First-principles data

RbEu(SO4)2 (#15); DFT-r2SCAN; V/N 14.2 A^3/atom
Ti2CoNiPt2Al2 (#115); DFT-r2SCAN; V/N 13.9 A^3/atom
AgCu3O4 (#84); DFT-r2SCAN; V/N 11.2 A^3/atom
RaSrEuSbO6 (#15); DFT-r2SCAN; V/N 15.2 A^3/atom
SrLaCuGe3 (#69); DFT-r2SCAN; V/N 23.1 A^3/atom
SrCa3Pb2Te6 (#12); r2SCAN+rVV10; V/N 33.7 A^3/atom
Dy2RuB6 (#55); DFT-r2SCAN; V/N 10.7 A^3/atom
C2H3KS3 (P21/c); r2SCAN+rVV10; V/N 17.4 A^3/atom [measured: volume 17.98 Å³/atom (200 K, diffraction)]
Cr2SnGeO8 (#12); r2SCAN+U; V/N 10.2 A^3/atom
Tl2SeCl6 (#225); r2SCAN+rVV10; V/N 26.0 A^3/atom
Y3RhPd2Sn3 (#189); DFT-r2SCAN; V/N 21.4 A^3/atom
MoCr3Pd12 (#123); DFT-r2SCAN; V/N 14.8 A^3/atom
Mo2Co5Ir (#38); DFT-r2SCAN; V/N 12.1 A^3/atom
Tl3Cr2VSe6 (#12); DFT-r2SCAN; V/N 23.6 A^3/atom
Li2ScNpF8 (#5); DFT-r2SCAN; V/N 11.9 A^3/atom
TiMn5Rh6 (#65); DFT-r2SCAN; V/N 14.1 A^3/atom
Rb3Dy3HfSe8 (#166); r2SCAN+rVV10; V/N 30.9 A^3/atom
CaSiN2 (calcium silicon nitride) (#122); DFT-r2SCAN; V/N 12.0 A^3/atom [measured: CaSiN2 (Pbca): volume 12.11 Å³/atom (150 K, diffraction)]
NdCuMgSe3 (P21/m); DFT-r2SCAN; V/N 22.4 A^3/atom
K3AmF7 (#8); DFT-r2SCAN; V/N 18.9 A^3/atom
Rb3Cu2PdF9 (#5); r2SCAN+U; V/N 14.6 A^3/atom
Sr2ScGaTe5 (#36); r2SCAN+rVV10; V/N 31.8 A^3/atom
KCeCr2O8 (#164); r2SCAN+U; V/N 18.5 A^3/atom
Au7InAl2 (#139); DFT-r2SCAN; V/N 18.4 A^3/atom
CsRbB2Cl8 (P-3); r2SCAN+rVV10; V/N 27.4 A^3/atom
C4H7Cl3O (P21/c); r2SCAN+rVV10; V/N 12.3 A^3/atom [measured: volume 13.40 Å³/atom (150 K, diffraction)]
CsRbTl2Br8 (#82); r2SCAN+rVV10; V/N 38.9 A^3/atom
CrFeAl2 (Fm-3m); DFT-r2SCAN; V/N 12.8 A^3/atom
LiNp2VO8 (#65); DFT-r2SCAN; V/N 12.1 A^3/atom
CsLiMnTe2 (#119); r2SCAN+rVV10; V/N 31.8 A^3/atom
PbFe4As10O22 (#2); r2SCAN+U+rVV10; V/N 14.7 A^3/atom [measured: volume 15.02 Å³/atom (diffraction)]
ordered Mg0.5Zn0.5Ag (#123); DFT-r2SCAN; V/N 16.6 A^3/atom [measured: Mg0.5Zn0.5Ag (Fm-3m): volume 16.78 Å³/atom (diffraction)]